Li2CuSn2 (space group I41/amd) | r2SCAN | D_calc: 5.56 g/cm3 | decomposition energy (negative if stable): -49 meV atom⁻¹ | cohesive energy: 3.04 eV/atom | N(E_F): 0.26 per eV per atom
Li2PtSn (space group P42/mmc), no spin | r2SCAN | mean atomic volume: 15.8 Å^3/atom
Li2MoO4·H2O (space group P21) | PBEsol | ΔH_f: -1.85 eV/atom
Cs2CdH4 (space group I4/mmm) | r2SCAN+rVV10 | ΔH_f: -0.20 eV/atom
L10 NiZn (space group P4/mmm), wavelength: 633, thickness: 10 | r2SCAN, from the optical spectrum | plasma frequency ω_p of the free electrons: 6.21 eV
HoNiB4 (space group I4/mmm) | r2SCAN | mean atomic volume: 9.9 Å^3/atom
LiPF6 (space group R-3) | r2SCAN, of the electrons alone, at long wavelengths | n_max − n_min: 0.000 | refractive index: 1.387
HfNF (space group Pbcm) | HSE06 | ΔH_f: -2.70 eV/atom
HfPtSi (space group Pnma) | r2SCAN | mean atomic volume: 16.0 Å^3/atom; vs observed: volume = 15.91 Å³/atom (diffraction)
RhAs2 (space group Pa-3) | PBEsol | mean atomic volume: 17.2 Å^3/atom
WSb2O6 (space group Pc), gap: HSE06, wavelength: 1310, thickness: 500 | an independent-particle absorption spectrum (r2SCAN, shifted to HSE06's gap) | calculated offset of the absorption edge above E_g: 0.45 eV | variation of the optical absorption onset with polarisation: 0.08 eV | α at λ = 1310 nm: 0.00 per μm | theoretical maximum solar cell efficiency for a film 500 nm thick: 2.7 % | index of refraction at 1310 nm: 2.32 | birefringence Δn at 1310 nm: 0.154; vs observed: WSb2O6 (tungstibite, P21212): refractive index = 2.285 (single crystal, at 589 nm, least principal value)
RhTh2N2 (space group I4/mmm) | r2SCAN | D_calc: 11.80 g/cm3 | decomposition energy (negative if stable): -13 meV atom⁻¹ | cohesive energy: 6.94 eV/atom | N(E_F): 0.32 per eV per atom
LiCaAs (space group P63/mmc) | HSE06 | calculated direct gap E_g^dir: 2.15 eV
Ni4Sn3P9 (space group R3) | r2SCAN, from the Fermi surface | direction-averaged plasma frequency: 1.60 eV
InAlP2 (space group Pmc21) | HSE06 | calculated direct gap E_g^dir: 2.41 eV; vs observed: Al0.5In0.5P (alloy, F-43m): smallest direct gap = 2.61 eV (film, 6e+17 carriers per cm³, p-type cladding layer in laser structure, photoreflectance)
Li3BaHg2 (space group P6/mmm) | r2SCAN | ratio of the second-largest to the largest principal plasma energy: 0.78